Simulation summary

Q: What does PBEsol give for Li2CdIn (F-43m, No. 216)?
A: The unit-cell edge length a is 6.661 Å, the mass per unit volume is 5.420 g/cc and the mean NN distance is 2.884 Å.

Task: estimate the r2SCAN result for PdCu4 (P42/m, No. 84) (biaxial ε∥ = -2.4%, (001) plane).
Answer: unit-cell edge length a 5.698 Å, lattice parameter c 7.447 Å, mass per unit volume 9.908 g/cc, mean NN distance 2.517 Å, minimum distance from Pd to its nearest neighbors 2.552 Å and maximum distance from Pd to its first-shell neighbors 2.675 Å
In the lab, unstrained PdCu4 (P42/m) shows a = 5.826, c = 7.328 Å (diffraction).

Q: What does PBEsol give for LiLaTe2 (R-3m, No. 166)?
A: The unit-cell edge length a is 4.496 Å, the lattice parameter c is 20.77 Å, the mass per unit volume is 5.495 g/cc and the mean NN distance is 3.090 Å.

Q: What does HSE06 give for CaF2 (P63/mmc, No. 194)?
A: The unit-cell edge length a is 3.863 Å, the lattice parameter c is 5.795 Å, the mass per unit volume is 3.462 g/cc, the mean NN distance is 2.373 Å, the minimum distance from F to its nearest neighbors is 2.230 Å and the maximum distance from F to its first-shell neighbors is 2.898 Å.
Experiment gives CaF2 (fluorite, Fm-3m) a density of 3.2 g/cm³.

Q: What does HSE06 give for Hf2FePtSb2 (I-42d, No. 122) (biaxial ε∥ = -2.4%, (001) plane)?
A: The unit-cell edge length a is 6.052 Å, the lattice parameter c is 12.50 Å, the mass per unit volume is 12.35 g/cc, the mean NN distance is 2.616 Å, the minimum distance from Hf to its nearest neighbors is 2.607 Å and the maximum distance from Hf to its first-shell neighbors is 3.196 Å.

Task: estimate the r2SCAN result for LiMgSc8Ag2Zn4 (P2/m, No. 10).
Answer: unit-cell edge length a 8.326 Å, cell length b 4.800 Å, lattice parameter c 8.349 Å, mass per unit volume 4.583 g/cc, mean NN distance 2.887 Å and ∠(a, c) of the conventional cell 109.5 deg

Q: What does r²SCAN+rVV10 give for PbSnS2 (Amm2, No. 38)?
A: The unit-cell edge length a is 4.146 Å, the cell length b is 4.102 Å, the lattice parameter c is 11.64 Å, the mass per unit volume is 6.543 g/cc and the mean NN distance is 2.635 Å.
Experiment gives PbSnS2 (teallite, Pnma) a density of 6.36 g/cm³.

Task: estimate the r2SCAN result for Ca2CoWO6 (P21/c) (no spin).
Answer: unit-cell edge length a 5.346 Å, cell length b 5.468 Å, lattice parameter c 9.266 Å, mass per unit volume 6.263 g/cc and mean NN distance 2.019 Å
Measurements on Ca2CoWO6 (P21/c) find a = 5.425 Å (powder diffraction, on the paper's own axes).

Q: What does HSE06 give for chalcopyrite CuBSe2 (I-42d, No. 122) (P = 3 GPa)?
A: The unit-cell edge length a is 5.271 Å, the lattice parameter c is 9.477 Å, the mass per unit volume is 5.860 g/cc, the mean NN distance is 2.139 Å, the minimum distance from B to its nearest neighbors is 2.060 Å and the maximum distance from B to its first-shell neighbors is 2.060 Å.

Q: What does r²SCAN+rVV10 give for As2Ga2S3Te3 (R3m) (+1% biaxial strain in the (0001) plane)?
A: The unit-cell edge length a is 3.818 Å, the lattice parameter c is 55.95 Å, the mass per unit volume is 5.420 g/cc, the mean NN distance is 2.658 Å, the minimum distance from S to its nearest neighbors is 2.456 Å and the maximum distance from S to its first-shell neighbors is 2.776 Å.

Task: estimate the r2SCAN result for A15 V3Pd (under uniaxial strain of +0.5% in the [111] direction).
Answer: unit-cell edge length a 4.783 Å, mass per unit volume 7.867 g/cc, mean NN distance 2.461 Å, minimum distance from V to its nearest neighbors 2.392 Å, maximum distance from V to its first-shell neighbors 2.941 Å and strain averaged over the two transverse directions -0.175 %
Measurements on unstrained V3Pd (Cr3Si type, Pm-3n) find a = 4.816 Å.

Q: What does HSE06 give for LiSeAsS (Cm) (-1% biaxial strain in the (100) plane)?
A: The unit-cell edge length a is 5.432 Å, the cell length b is 5.253 Å, the lattice parameter c is 5.620 Å, the mass per unit volume is 4.001 g/cc, the mean NN distance is 2.358 Å and the minimum distance from S to its nearest neighbors is 2.176 Å.

Task: estimate the HSE06+D3 result for C26H12F2N2O4 (P21/c) (at 1 GPa).
Answer: unit-cell edge length a 15.40 Å, cell length b 8.526 Å, lattice parameter c 6.782 Å, mass per unit volume 1.707 g/cc, mean NN distance 1.194 Å and minimum distance from H to its nearest neighbors 1.080 Å
When C26H12F2N2O4 (P21/c) is measured, a = 16.538, b = 8.393, c = 7.205 Å (single crystal, 295 K, single-crystal X-ray diffraction, on the paper's own axes).

Q: What does r2SCAN give for TaV2Ni6Zn3 (Cmmm)?
A: The unit-cell edge length a is 3.694 Å, the cell length b is 11.13 Å, the lattice parameter c is 7.001 Å, the mass per unit volume is 9.588 g/cc and the mean NN distance is 2.505 Å.

Task: estimate the r2SCAN result for BaCaMg4Bi4 (Cmme, No. 67).
Answer: unit-cell edge length a 6.467 Å, cell length b 14.96 Å, lattice parameter c 12.88 Å, mass per unit volume 5.920 g/cc and mean NN distance 3.069 Å

Task: estimate the PBEsol result for TaCrGe (P-62m, No. 189).
Answer: unit-cell edge length a 6.694 Å, lattice parameter c 3.301 Å, mass per unit volume 11.88 g/cc and mean NN distance 2.497 Å

Q: What does r2SCAN give for ilmenite-type ZnSnO3 (R-3, No. 148)?
A: The unit-cell edge length a is 5.310 Å, the lattice parameter c is 14.08 Å, the mass per unit volume is 6.727 g/cc, the mean NN distance is 2.035 Å, the minimum distance from O to its nearest neighbors is 2.032 Å and the maximum distance from O to its first-shell neighbors is 2.294 Å.
As measured, it has a = 5.284, c = 14.091 Å (ilmenite, powder X-ray diffraction).

Task: estimate the HSE06 result for SiSe2 (P21/c, No. 14) (under uniaxial strain of -2% in the [010] direction).
Answer: unit-cell edge length a 7.929 Å, cell length b 7.843 Å, lattice parameter c 15.99 Å, mass per unit volume 3.805 g/cc, mean NN distance 2.281 Å and minimum distance from Se to its nearest neighbors 2.276 Å
As measured, unstrained SiSe2 (Ibam) has a density of 3.65 g/cm³.

Q: What does PBEsol give for MnFe11Pt2Pd2 (Amm2, No. 38) (biaxial ε∥ = -0.8%, (100) plane)?
A: The unit-cell edge length a is 3.850 Å, the cell length b is 14.79 Å, the lattice parameter c is 6.973 Å, the mass per unit volume is 10.64 g/cc, the mean NN distance is 2.518 Å and the minimum distance from Pd to its nearest neighbors is 2.534 Å.

Q: What does r2SCAN give for LaSn (Cmcm, No. 63)?
A: The unit-cell edge length a is 4.837 Å, the cell length b is 12.00 Å, the lattice parameter c is 4.448 Å, the mass per unit volume is 6.625 g/cc, the mean NN distance is 3.186 Å and the minimum distance from La to its nearest neighbors is 3.330 Å.
Experimentally, LaSn (Cmcm) has a = 4.763, b = 11.911, c = 4.409 Å (single crystal, single-crystal X-ray diffraction, on the paper's own axes).

Q: What does r2SCAN give for L12 Pt3Al?
A: The unit-cell edge length a is 3.891 Å, the mass per unit volume is 17.26 g/cc, the mean NN distance is 2.751 Å, the minimum distance from Pt to its nearest neighbors is 2.751 Å and the maximum distance from Pt to its first-shell neighbors is 2.751 Å.
In the lab, it shows a = 3.876 Å (Cu3Au type). In the lab, Pt3Al (phase not stated) shows a density of 17.453 g/cm³ (X-ray).

Q: What does PBEsol give for Hf4CrC2N3 (I4mm, No. 107) (remark: not the ground state)?
A: The unit-cell edge length a is 3.162 Å, the lattice parameter c is 22.41 Å, the mass per unit volume is 12.33 g/cc and the mean NN distance is 2.174 Å.

Q: What does r²SCAN+rVV10 give for C9Fe3O9Te2 (P-1, No. 2) (P = 1.5 GPa)?
A: The unit-cell edge length a is 6.561 Å, the cell length b is 8.986 Å, the lattice parameter c is 12.57 Å, the mass per unit volume is 3.284 g/cc, the mean NN distance is 1.342 Å and the minimum distance from Fe to its nearest neighbors is 1.725 Å.
As measured, C9Fe3O9Te2 (P-1) has a = 6.947 Å (crystal structure determination, on the paper's own axes).

Task: estimate the PBEsol result for CaLaIrPt (Amm2, No. 38).
Answer: unit-cell edge length a 4.174 Å, cell length b 3.984 Å, lattice parameter c 10.93 Å, mass per unit volume 10.35 g/cc and mean NN distance 2.838 Å